Compound; Symmetry; Case; Theory; Calculated E_g [eV]; experimental value
Mo4WC5(010); Amm2, orthorhombic; film thickness 21.7 Å; r²SCAN; 0.00; -
GaAlSb2; P-4m2, tetragonal; -; PBE+D3(BJ)-ATM; 0.45; -
Pt; Fm-3m; (110) surface, 12.6 Å film; revPBE+SOC; 0.00; bulk Pt (Fm-3m): band gap = 0 eV (a metal, no gap)
SnGeBi4Te8; C2/m, monoclinic; two-dimensional structure, thickness of 2 layers; LDA; 0.51; -
fluorite-type Al2Pt(111); Fm-3m, cubic; film thickness 3.4 Å; PBEsol+SOC; 0.00; bulk Al2Pt (Fm-3m): band gap = 0 eV (a metal, no gap)
α-NaS(10-10); P-62m, hexagonal; film thickness 11.1 Å; GGA-PBE; 0.27; -
Cd2SeS; P-4m2, tetragonal; -; LAK; 1.41; -
Li3Na3Cl4I2(110); P2/m, monoclinic; film thickness 3.5 Å; HSE06@PBE; 4.63; -
TiWO4; P2_1/c, monoclinic; -; GGA-PBE; 0.00; -
BiSb3SeTe5; Cm; (010) surface, 4.3 Å film; PBE+D3(BJ); 1.25; -
ZnCdS2; P-4m2, tetragonal; -; HSE06@PBE; 2.51; -
Mo2Te3S; Cm, monoclinic; two-dimensional structure, thickness of 2 layers; vdW-DF-C09; 0.65; -